First-principles data

When the (11-20) face of Si$_{2}$CGe (R3m, rhombohedral) (5.1 Å slab) is calculated with r²SCAN, the DOS within ~0.2 eV of E$_{F}$ is 0.270 states/eV per atom.
In the lab, MoO3 (orthorhombic alpha-MoO3, Pnma) shows a smallest direct gap of 3.2 eV (nanostructure, diffuse reflectance spectroscopy). When an isolated sheet of molybdite (MoO$_{3}$) (1 monolayer) is calculated with PBE0@PBE, the theoretical minimum direct energy gap is 4.829 eV.